DFT results

## niobium diboride (NbB2) [P6_3/mmc]
PBEsol results
remark: without LO-TO splitting
ω_max(Γ): 878 cm^-1

## PtSbSe [Pmn2_1]
PET-MAD-S 1.6 (machine-learned potential) results
remark: without LO-TO splitting
ω_max(Γ): 205 cm^-1

## Sc2NiSb [Amm2]
r2SCAN results
remark: without LO-TO splitting
ω_max(Γ): 243 cm^-1

## Ba2TaSnO6 [P4/mmm], [110] axis strained uniaxially by -0.75%
r2SCAN results
remark: without LO-TO splitting
ω_max(Γ): 631 cm^-1

## MgZnPb2As4 [I-4], [100] axis strained uniaxially by +1.2%
PET-OMat-S (machine-learned potential) results
remark: without LO-TO splitting
ω_max(Γ): 281 cm^-1

## Ti2Se [P6_3/mmc], lattice parameters set to Zr2Se values
HSE06 results
remark: without LO-TO splitting
ω_max(Γ): 241 cm^-1

## BaCuGaSi2 [I-4m2]
HISS results
remark: without LO-TO splitting
ω_max(Γ): 395 cm^-1

## Hg2Zn3Se5 [R3m]
PET-MAD-S 1.6 (machine-learned potential) results
remark: without LO-TO splitting
ω_max(Γ): 229 cm^-1

## PbCd2Se3 [Imm2]
r2SCAN results
remark: without LO-TO splitting
ω_max(Γ): 178 cm^-1

## Mg2AuGaSe4 [I-42m]
AM05 results
remark: without LO-TO splitting
ω_max(Γ): 285 cm^-1

## lithium zinc orthophosphate (LiZnPO4) [I-4], [100] axis strained uniaxially by -0.5%
r2SCAN results
remark: without LO-TO splitting
ω_max(Γ): 1026 cm^-1

## CsPbBiCl6 [P312]
r2SCAN results
remark: without LO-TO splitting
ω_max(Γ): 242 cm^-1

## FeSi-type PtAl, [111] axis strained uniaxially by +3.6%
HSE06 results
remark: without LO-TO splitting
ω_max(Γ): 344 cm^-1

## YAgSn2S4 [P2/m], +2% uniaxial deformation along [001], cell otherwise fixed
r2SCAN results
remark: without LO-TO splitting
ω_max(Γ): 274 cm^-1

## Mg5ZnS2Te4 [P3m1], (0001) biaxial strain, ε = +1.2%
PBEsol results
remark: without LO-TO splitting
ω_max(Γ): 364 cm^-1

## Pt5GaP [P4/mmm]
SevenNet-l3i5 (machine-learned potential) results
remark: without LO-TO splitting
ω_max(Γ): 319 cm^-1

## SrPdAuSi2 [I-4m2], [110] axis strained uniaxially by -1.2%
r2SCAN results
remark: without LO-TO splitting
ω_max(Γ): 339 cm^-1

## TaNbC2 [Pmmn]
r2SCAN results
remark: without LO-TO splitting
ω_max(Γ): 651 cm^-1

## BaMg2Cu2 [I4/mmm]
SG4 results
remark: without LO-TO splitting
ω_max(Γ): 251 cm^-1

## WAu4 [R-3m]
PBEsol results
remark: without LO-TO splitting
ω_max(Γ): 170 cm^-1

## Ti3Mo2Si2C7 [R3m], (0001) biaxial strain, ε = -2.25%
SevenNet-0 (machine-learned potential) results
remark: without LO-TO splitting
ω_max(Γ): 804 cm^-1

## Mg2SiO4 [Fd-3m], +2% biaxial strain in the (110) plane
r2SCAN+D4 results
remark: without LO-TO splitting
ω_max(Γ): 817 cm^-1
expt.: unstrained Mg2SiO4 (Fd-3m): highest zone-centre phonon = 834 cm⁻¹ (Raman)

## Sr2AuAs [Fm-3m], lattice parameters set to Ba2AuAs values
PBEsol results
remark: without LO-TO splitting
ω_max(Γ): 107 cm^-1

## rock-salt CsF [Fm-3m], +1.5% biaxial strain in the (001) plane
PBEsol results
remark: without LO-TO splitting
ω_max(Γ): 126 cm^-1
expt.: CsF (Fm-3m): highest zone-centre phonon = 127 cm⁻¹ (film, far-infrared transmission)